RaAu intermetallic in P6₃/mmc, no. 194 / DFT-r2SCAN / E_coh 3.05 eV atom⁻¹ / DOS at the Fermi level 0.853 per eV per atom
B3PS2 in R3m / r2SCAN+rVV10 / hole effective mass in the heaviest direction 1.40 m_e / energy separation to the next band at the valence band maximum 0.38 eV / smallest splitting between the lowest and next conduction bands near the conduction band minimum 0.69 eV / minimum energy spacing between the highest and second-highest valence bands near the band edge 0.28 eV / limited electron density-of-states effective mass 2.50 m_e
LiBe2GaS4 in I-4 / DFT-r2SCAN / net magnetic moment μ 0.0 μB per atom
Pd2B in P-3m1 / r2SCAN, from the optical spectrum / plasma frequency ω_p of the free electrons 6.96 eV
BaAu₂As₂ (barium gold arsenide) in I4/mmm, no. 139 / DFT-r2SCAN / volume per atom 23 Å³/atom
Ra₂PdZrO₆ (radium palladium zirconium oxide) in R3̄m, no. 166 / r2SCAN, of the electrons alone, at long wavelengths / n 2.339 / double refraction 0.178
Li2PdPt in P-3m1 / DFT-r2SCAN / ρ(300 K) for 8 nm × 8 nm wire from r2SCAN 8.2 μΩ·cm
YRu₂Si₂ (yttrium ruthenium silicide) in I4/mmm, no. 139 / r2SCAN+rVV10 / volume per atom 16 Å³/atom
Na₂PtF₆ (sodium platinum fluoride) in P321, no. 150 / DFT-r2SCAN / net magnetic moment μ 0.0 μB per atom
Cd₇Se₆Cl₂ in Pm, no. 6 / r2SCAN+rVV10, averaged at 300 K / avg. m_h* 0.87 m_e
Ba₂CuSbF₂ in R3m, no. 160 / an independent-particle absorption spectrum (r2SCAN+rVV10, shifted to HSE06's gap) / refractive-index anisotropy at 589 nm 1.016 / index of refraction n for 589 nm light 3.24 / calculated absorption onset offset E_onset − E_g 0.17 eV
WCrCo₂B₂ (tungsten chromium cobalt boride) in Pmn2₁, no. 31 / DFT-r2SCAN / largest site-resolved magnetic moment 1.89 μB / saturation magnetisation μ_0M_s 0.00 T / spin polarization ratio at the Fermi energy (absolute value) 0.0 % / energetic preference for ferromagnetism over the lowest-lying alternative ordering -72 meV per magnetic atom
NaBeBN₂ in Ima2, no. 46 / DD-RSH-CAM / offset of the lowest direct gap above the band gap calculated with DD-RSH-CAM 0.25 eV
Ca(SCN)₂ in P2₁/c, no. 14 / r2SCAN+rVV10 / volume per atom 19 Å³/atom [measured: Ca(SCN)2 (C2/c): volume = 17.37 Å³/atom (diffraction)]
Pb₃SnSiS₇ in P6₃, no. 173 / DFT-r2SCAN / volume per atom 25 Å³/atom
CsHBr₂ in P4/mmm, no. 123 / DFT-PBEsol / mass density 3.33 g/cm3
Tl₂Sn₂Te₃ (thallium tin telluride) in R3̄m, no. 166 / r2SCAN with spin-orbit coupling / signed inversion gap at the r2SCAN level (positive if normal, negative if inverted) -0.03 eV
LiAuS (lithium gold sulfide) in Cmcm, no. 63 / DFT-HSE06 / calculated bandgap energy 2.3 eV
LiPd2Sn in Fm-3m / DFT-r2SCAN / volume per atom 16 Å³/atom [measured: volume = 15.36 Å³/atom (diffraction)]
ScBe₂P₂ (scandium beryllium phosphide) in P3̄m1, no. 164 / r2SCAN, from the optical spectrum / plasma frequency ω_p of the free electrons 4.60 eV
Lu₂SbI₂ in P3̄m1, no. 164 / r2SCAN+rVV10 / formation enthalpy -1.3 eV atom⁻¹
Li₉Cu₅Si₅ (lithium copper silicide) in R3m, no. 160 / DFT-r2SCAN / calculated bandgap energy 0.0 eV
CaRhAlSi₂ (calcium rhodium aluminum silicide) in P4/nmm, no. 129 / DFT-r2SCAN / mass density 4.27 g/cm3 / energy relative to competing phases 64 meV per atom / E_coh 4.75 eV atom⁻¹ / DOS at the Fermi level 0.28 per eV per atom
Na₅SiP₃ in C2/m, no. 12 / DFT-r2SCAN / calculated bandgap energy 1.4 eV
AcGe in Cmcm / DFT-r2SCAN / mass density 8.23 g/cm3 / energy relative to competing phases 48 meV per atom / E_coh 4.49 eV atom⁻¹ / DOS at the Fermi level 0.61 per eV per atom
YbBeSi in P4/nmm / DFT-r2SCAN / electrical resistivity due to phonon scattering at 300 K in the direction of highest conductivity, calculated with r²SCAN 29.52 μΩ·cm / r2SCAN electrical resistivity anisotropy ratio (max/min) 1.59 / phonon-limited resistivity at 77 K from the Ziman formula (r2SCAN) 4.98 μΩ·cm / r2SCAN phonon-limited TCR at 300 K 0.382 % per K
antifluorite K₂S / r2SCAN+rVV10 with independent particles and HSE06's gap / ε_∞ (IPA) 3.08 / Abbe's number 14.6 / spread in the absorption edge across light polarizations 0.00 eV / optical absorption coefficient α at 589 nm 0.00 per μm
LiBaBr₃ (lithium barium bromide) in Ama2, no. 40 / r2SCAN+rVV10 / calculated bandgap energy 4.5 eV
NbPd₂ intermetallic in Immm, no. 71 / DFT-r2SCAN / integrated solar absorptance A_sol of an optically flat surface 40 % / negative of the ratio of the real to the imaginary part of the permittivity at 633 nm 0.00 / reflectance R at λ = 633 nm 56 % / light transmittance τ_v of a layer of thickness 10 nm under daylight illumination 20 % / reflectance difference between polarizations at 633 nm 11 points / principal plasma energy ratio ħω_p,mid/ħω_p,max 0.86
HfNb₄SnC₄ (hafnium niobium tin carbide) in R3m, no. 160 / DFT-r2SCAN / net magnetic moment μ 0.0 μB per atom
PbP (lead phosphide) in R3m, no. 160 / DFT-r2SCAN / volume per atom 29 Å³/atom
Li₂PdAu intermetallic in I4/mmm, no. 139 / DFT-r2SCAN / ρ(300 K) 4 μΩ·cm